First-principles data

| Crystal | Space group | System | Method | Remark | Result | measured |
|---|---|---|---|---|---|---|
| InMgBa4 | No. 123 | - | LDA | doubtful | density of states within about 0.2 eV of the Fermi level 0.851 states/eV per atom | - |
| VSiC2 | No. 160 | - | r2SCAN-L | - | density of states within about 0.2 eV of the Fermi level 0.529 states/eV per atom; mean Fermi velocity 2.465 10⁵ m/s | - |
| V3ZrB4 | No. 25 | in the ZrTa3B4 lattice | r²SCAN | - | density of states within about 0.2 eV of the Fermi level 0.416 states/eV per atom | - |
| GaZr3 | No. 223 | - | SG4 | - | density of states within about 0.2 eV of the Fermi level 1.147 states/eV per atom | - |
| Al4Ag | No. 166 | in the CoAl4 lattice | HSE06 | - | density of states within about 0.2 eV of the Fermi level 0.277 states/eV per atom | - |
| Ag3Pd5 | No. 65 | under uniaxial strain of +1.6% in the [010] direction | LDA (VWN) | - | density of states within about 0.2 eV of the Fermi level 0.845 states/eV per atom | - |
| Al2Mo | No. 65 | - | PBEsol | - | density of states within about 0.2 eV of the Fermi level 0.698 states/eV per atom; shear modulus (Hill average) 79.78 GPa; Young's modulus (Hill average) 203.6 GPa; Drude plasma energy (mean over directions) 3.470 eV; resistivity times mean free path, ρλ (mean over directions) 14.59 10⁻¹⁶ Ω m²; Poisson's ratio (Hill average) 0.276 | - |
| Cr3Sr2As2O2 | No. 119 | pressure: 12 GPa | PBEsol | - | density of states within about 0.2 eV of the Fermi level 0.359 states/eV per atom; spin polarisation near the Fermi level 23.30 %; largest spin moment on one atom 2.460 μB | Cr3Sr2As2O2 (I4/mmm) at ambient pressure: ordered moment 3.1 μB (for Cr, 4 K, neutron powder diffraction) |
| half-Heusler BiMgCu | No. 216 | - | PBEsol | - | density of states within about 0.2 eV of the Fermi level 0.193 states/eV per atom; mean Fermi velocity 7.879 10⁵ m/s | - |
| ScRh3B2 | P6/mmm | +4.5% shear strain between [0001] and [1-100] | MS-PBEl | - | density of states within about 0.2 eV of the Fermi level 0.403 states/eV per atom; energy relative to the unstrained cell 9.476 meV/atom; shear stress 5.345 GPa | - |
| TiSe2 | No. 141 | - | r2SCAN+D3(BJ)-ATM | - | density of states within about 0.2 eV of the Fermi level 0.263 states/eV per atom | - |
| GaAuYMg | No. 216 | - | LDA | - | density of states within about 0.2 eV of the Fermi level 0.299 states/eV per atom; mean Fermi velocity 8.978 10⁵ m/s | - |
| GeSe2 | P63mc | - | LDA | doubtful: it relaxed to a cell whose proportions differ from the given one's by over 8% | density of states within about 0.2 eV of the Fermi level 0.277 states/eV per atom | - |
| XA-type CoFe2Si | - | - | r2SCAN+SOC | - | density of states within about 0.2 eV of the Fermi level 0.521 states/eV per atom; largest spin moment on one atom 2.782 μB; largest orbital moment on one atom, in size 0.036 μB | - |
| SnRu | No. 194 | - | HISS | - | density of states within about 0.2 eV of the Fermi level 0.391 states/eV per atom; mean Fermi velocity 7.696 10⁵ m/s | - |
| AuIr3 | No. 166 | (0001)-plane biaxial strain: +1% | TASK | - | density of states within about 0.2 eV of the Fermi level 0.854 states/eV per atom; mean Fermi velocity 5.659 10⁵ m/s | - |